crystal & space group & system & theory & remark & result & experimental value \\
\hline
C28H16N2 & C2/c & - & DFT (LDA) & - & theoretical E$_{g}$ 1.5 eV & - \\
AgAuSnO$_{2}$ & C2/c & - & DFT-HSE06 & - & theoretical minimum direct energy gap 1.939 eV & - \\
boron carbide (B$_{13}$C$_{2}$) & - & - & SCAN+rVV10 & - & electronic density of states near the Fermi level (within about 0.4 eV) 0.226 states/eV per atom & - \\
tetragonal strontium molybdate & - & at 4 gigapascals & DFT-r2SCAN & doubtful & hole effective mass (harmonic mean over directions) 2.376 mₑ & - \\
AuIn$_{3}$Bi$_{3}$ & Fmm2 & at the lattice parameters of CuIn$_{3}$Bi$_{3}$ & DFT-HSE06 & - & theoretical E$_{g}$ 0.0 eV & - \\
Nb$_{3}$TeBr$_{7}$ & P3m1 & - & HSE06+D3(BJ) & - & theoretical minimum direct energy gap 1.534 eV & - \\
GeAs$_{2}$Te$_{4}$ & R-3m & - & HSEsol & - & theoretical E$_{g}$ 0.4 eV & - \\
zinc cyanamide & R-3m & - & DFT-HSE06 & - & theoretical minimum direct energy gap 4.792 eV & - \\
Ba$_{2}$SbVN$_{4}$ & P4mm & - & PET-MAD-S 1.6 (machine-learned potential) & - & formation energy per atom -0.7 eV atom⁻¹ & - \\
SNAS (Sr$_{3}$Al$_{3}$Si$_{2}$NbO$_{14}$) & - & - & DFT-HSE06 & - & theoretical minimum direct energy gap 5.681 eV & - \\
dicobalt boride & I4/mcm & -1.2% equibiaxial strain in (001) & DFT (LDA) & - & electronic density of states near the Fermi level (within about 0.2 eV) 1.034 states/eV per atom; spin polarization near the Fermi level -48.05 %; largest atomic spin magnetic moment 0.807 μ_B; spin-orbit-induced magnetic anisotropy energy (positive for an easy axis) 0.000 meV/atom; MAE density (easy axis if positive) -0.002 MJ/m³; orbital magnetic moment of the most magnetic element 0.027 μ_B & unstrained Co2B (tetragonal I4/mcm): ordered moment 0.76 μB (for Co, magnetization) \\
Sb8Se5STe6 & Cm & -1.5% uniaxial strain along [100] & r2SCAN+D3(BJ) & - & length of lattice vector a 39.20 Å; b 4.152 Å; c 7.200 Å; volumetric mass density 6.151 g/cm^3; ⟨d$_{NN}$⟩ 2.866 Å; shortest center-to-vertex distance in the Se coordination polyhedron 2.762 Å & - \\
Bi$_{2}$TeI & R-3m & -1.6% equibiaxial strain in (0001) & rev-vdW-DF2 & - & strain energy 2.679 meV/atom; mean in-plane stress (negative in compression) -0.735 GPa & - \\
Sc$_{3}$GaAl$_{4}$N$_{8}$ & Cm & - & DFT-r2SCAN & doubtful & hole effective mass (harmonic mean over directions) 3.832 mₑ & - \\
strontium subnitride & R-3m & at the lattice parameters of Ca$_{2}$N & rVV10 & - & electronic density of states near the Fermi level (within about 0.2 eV) 0.393 states/eV per atom; mean carrier speed at the Fermi energy 3.919 10⁵ m/s & - \\
MgMnTeO$_{6}$ & P312 & - & DFT-r2SCAN & not the ground state & hole effective mass (harmonic mean over directions) 2.795 mₑ; G$_{Hill}$ 80.06 GPa; Young's modulus (Voigt–Reuss–Hill average) 201.4 GPa; c$_{11}$ 326.8 GPa; c$_{12}$ 119.8 GPa; c$_{13}$ 66.15 GPa & - \\
Ni$_{4}$BGe & P4/mmm & at the lattice parameters of Ni$_{4}$BSi & DFT-PBEsol & - & electronic density of states near the Fermi level (within about 0.2 eV) 0.323 states/eV per atom; G$_{Hill}$ 57.39 GPa; Young's modulus (Voigt–Reuss–Hill average) 159.8 GPa; c$_{11}$ 313.5 GPa; c$_{12}$ 206.8 GPa; c$_{13}$ 214.7 GPa & - \\
LaGe3 & P63/mmc & - & PET-OMat-S (machine-learned potential) & without LO-TO splitting & ω$_{max}$(Γ) 191 1/cm & - \\
CaPt$_{2}$AlSi & P4/nmm & - & DFT-r2SCAN & - & c$_{33}$ 200.0 GPa; c$_{44}$ 56.37 GPa; ν (Hill average) 0.417; polycrystalline longitudinal elastic wave velocity v$_{l}$ 4.183 km/s; transverse acoustic velocity v$_{T}$ in polycrystalline form 1.581 km/s; Debye characteristic temperature from elastic data 204.1 K & - \\
BaLuCuCoO$_{5}$ & P4mm & - & MACE-MPA-0 (machine-learned potential) & - & lowest Γ-point phonon frequency excluding acoustic modes (imaginary reported as negative) 70.63 1/cm & - \\
V5Ge3 & P63/mcm & +2% uniaxial strain along [1-100] & DFT-r2SCAN & doubtful & net magnetic moment μ 0.3 Bohr magnetons per atom & - \\
Pt2PdMn3 & P3m1 & spins alternating (11-20) planes & vdW-DF-C09 & - & electronic density of states near the Fermi level (within about 0.4 eV) 0.949 states/eV per atom; largest atomic spin magnetic moment 3.538 μ_B & - \\
Bi$_{3}$S$_{4}$ & R-3m & - & DFT-HSE06 & - & electronic density of states near the Fermi level (within about 0.2 eV) 0.313 states/eV per atom & - \\
strontium astatide & P-3m1 & at the lattice parameters of CaAt$_{2}$ & HSE06+BSE & - & 589 nm refractive index with excitonic contributions included 2.360 & - \\